Q: What does GGA-PBEsol give for In2ZrBr2I4 [C2/m]?
A: The effective mass of electrons is 0.96 m_0.

Task: estimate the GGA-PBEsol result for PbMg2ZnTe4 [Pmm2].
Answer: enthalpy of formation -0.50 eV/atom

Q: What does GGA-PBEsol give for PbTa2O6 [P4/mmm]?
A: The modulus of rigidity (Hill average) is 92.89 GPa, the VRH-averaged elastic modulus E is 243.7 GPa, the elastic stiffness coefficient c11 is 438.7 GPa, the elastic stiffness coefficient c12 is 77.29 GPa and the elastic stiffness coefficient c13 is 126.5 GPa.

Task: estimate the GGA-PBEsol result for InAl5As3P3 [P3m1].
Answer: enthalpy of formation -0.43 eV/atom

Q: What does PBEsol+U give for Na3MnO4 [I-42m]?
A: The max. atomic spin moment ms is 1.904 μ_B.

Q: What does r²SCAN give for Ba2BiBr [R-3m]?
A: The B0 is 21 GPa.

When GeSe (Pnma) at ambient pressure is measured, the volume is 22.57 Å³/atom (diffraction).
Q: What does vdW-DF-cx give for GeSe [P63/mmc] (at 1 GPa)?
A: The V/N is 22.9 Å^3/atom.

Q: What does GGA-PBEsol give for RbKCdO2 [I4mm] (biaxially strained by -3% in the (001) plane)?
A: The absorption edge at α = 10 μm⁻¹ is 2.903 eV, the optical reflectivity at a wavelength of 589 nm is 14.20 %, the n(589 nm) is 2.209, the Im(ñ) at 589 nm is 0.016, the n(193 nm) is 1.357 and the Im(ñ) at 193 nm is 0.613.

Task: estimate the PBEsol0 result for La2ScInO6 [C2/m].
Answer: calculated band gap Eg 6.41 eV

Experiment gives CuCrS2 (R3m) a band gap of 0.83 eV (nanostructure, UV-vis-NIR absorption).
Q: What does HSE give for CuCrS2 [P63/mmc]?
A: The calculated band gap Eg is 1.80 eV.

Q: What does r²SCAN give for VNiSi [Pnma] (+2.4% strain applied along the [001] axis)?
A: The calculated band gap Eg is 0.00 eV.

Q: What does HSE give for CrMoB4 [P6/mmm]?
A: The total magnetic moment per atom is 0.39 Bohr magnetons per atom.